Compound & Symmetry & Method & Longitudinal wave velocity of the polycrystalline aggregate [km/s] & Transverse elastic wave velocity in the polycrystal [km/s] & Debye temperature from elastic constants [K] & experimental value \\
\hline
YSn3 intermetallic & #221 & PET-MAD-S 1.6 (machine-learned potential) & 3.112 & 1.177 & 134.3 & Debye temperature = 210 K (calorimetric) \\
Mo & Im-3m & CHGNet 0.3.0 (machine-learned potential) & 5.962 & 2.193 & 294.7 & longitudinal speed of sound = 6.286 km/s (sample density 10.09 g/cm3), transverse speed of sound = 3.47 km/s (ultrasonic), Debye temperature = 380 K (bcc, mean value) \\